DFT results

[PBE] Ga₄In₂P₃As₃ (space group P1, no. 1): hole effective mass (harmonic mean over directions) = 0.119 m0
[PBEsol] InAu₃ (space group I4/mmm, no. 139), (100) facet, 4.1 Å thin film: avg. NN distance rNN = 2.806 angstrom, z_max − z_min of the slab's atomic positions = 2.562 angstrom, shortest interatomic distance = 2.780 angstrom
[PBEsol] HfGeSn₄N₈ (space group Pm, no. 6) (remark: doubtful): hole effective mass (harmonic mean over directions) = 1.483 m0
[r2SCAN+rVV10+SOC] Ti₃ZrGe₄Si₄ (space group C222, no. 21) (remark: doubtful: it includes the strain energy of another functional's geometry): formation enthalpy = -0.48 eV/atom
[PBEsol] Ni₆Pt₂GeSi₃ (space group Pm, no. 6), substitutional aluminum on the silicon site (Al_Si) (site 1 of 3), 1 in every 6 substituted: N(E) within ~0.4 eV of EF = 0.383 states/eV per atom
[revTPSS] AlIn₃As₄ (space group Cm, no. 8), (010) facet, 8.4 Å thin film: ionization potential (IP) = 5.06 eV
[r²SCAN] WC-type MoC, (112̄0) facet, 4.3 Å thin film: work function = 4.25 eV [experimental value: MoC (phase not stated): work function 3.8 eV]
[LAK] Sc₂Te₃ (space group R3̄m, no. 166), free-standing 2D crystal, layer number N = 1: CBM depth below vacuum = 4.64 eV
[MACE-MPA-0 (machine-learned potential)] ellisite (Tl₃AsS₃) (space group R3m, no. 160): formation enthalpy = -0.32 eV/atom
[LDA] NiTiGe (space group Pnma, no. 62): formation enthalpy = -0.77 eV/atom
[PBEsol] chalcopyrite MgSiN2 (space group I-42d), (110) surface, 11.4 Å film: avg. NN distance rNN = 1.805 angstrom, z_max − z_min of the slab's atomic positions = 10.16 angstrom, shortest interatomic distance = 1.642 angstrom
[SevenNet-l3i5+D3(BJ) (machine-learned potential)] InGaAl6N8 (space group Pm), neutral N vacancy (site 4 of 8), 32-atom cell, from the pure elements: energy of formation = 4.36 eV
[GLLB-SC] Ga₃PAs₂ (space group P3m1, no. 156), (112̄0) facet, 5.9 Å thin film: calculated Eg^dir = 1.250 eV
[PBE] cubic Hf3N4 (space group I-43d): calculated max. energy gap near EF = 0.953 eV, calculated E_LUMO − E_HOMO = 0.953 eV [experimental value: band gap 2.05 eV (soft X-ray absorption and emission spectroscopy)]
[PBEsol] ZnSnTe3 (space group R3m): N(E) within ~0.2 eV of EF = 0.439 states/eV per atom
[PBE] WTaN₂ (space group Imm2, no. 44): cell length a = 2.918 angstrom, cell length b = 11.55 angstrom, cell parameter along the c axis = 5.037 angstrom